Calculated properties

| compound | symmetry | system | method | remark | result | observed |
|---|---|---|---|---|---|---|
| BaMn2Sb2 | I4/mmm, tetragonal | uniaxial strain ε = +1.2% along [110] | DFT-PBE | not the ground state | density of electronic states g(E) within roughly 0.2 eV on either side of the Fermi level 0.816 states/eV per atom; spin polarization P close to the Fermi level -41.03 %; highest spin moment of any atom 4.089 μ_B | unstrained BaMn2Sb2 (tetragonal ThCr2Si2-type, I4/mmm): ordered moment 3.83 μB (single crystal, for Mn, 6 K, single-crystal neutron diffraction) |
| ScSi2V | Pmma, orthorhombic | - | MACE-MPA-0 (machine-learned potential) | - | mean atomic volume 14.9 Å³/atom | - |
| CdISbSn | Pmmn, orthorhombic | P = 1.5 GPa | PBE+D3(BJ) | - | calculated energy gap 0.00 eV | - |
| cubic zirconium oxide | Fm-3m, cubic | - | DFT-PBEsol | - | E_form -3.50 eV atom⁻¹ | ZrO2 (phase not stated): formation enthalpy -1080 kJ/mol (298 K) |
| Co4NiSi10 | Immm, orthorhombic | P = 4 GPa | DFT-PBEsol | - | mean atomic volume 12.3 Å³/atom | - |
| RuAl2 | I4/mmm | at 20 GPa | TPSS | - | minimum optical phonon frequency ω_min at the Γ point (imaginary modes negative) 309.4 1/cm | - |
| GaO6Sc3 | R3, rhombohedral | fixed In3GaO6 cell | DFT-PBEsol | - | hole effective mass (harmonic mean over directions) 1.162 m_e | - |
| A-type lutetium(III) oxide | - | - | DFT-PBEsol | - | mean atomic volume 12.6 Å³/atom | Lu2O3 (I213): volume 13.94 Å³/atom (diffraction) |
| Bi3PO7 | P-1 | on the lattice of Bi3SbO7 | DFT-PBE | - | calculated energy gap 2.58 eV | - |
| NiTi | P2_1/m, monoclinic | - | DFT-r2SCAN | - | density of electronic states g(E) within roughly 0.2 eV on either side of the Fermi level 0.488 states/eV per atom; mean Fermi velocity ⟨v_F⟩ 2.646 10⁵ m/s | - |
| BaMn2O5Sr | Pmc2_1, orthorhombic | spin-polarized, FM | DFT-PBE | - | highest spin moment of any atom 3.546 μ_B | - |
| LiCl | P63mc | - | DFT-PBEsol | - | minimum optical phonon frequency ω_min at the Γ point (imaginary modes negative) 72.38 1/cm | - |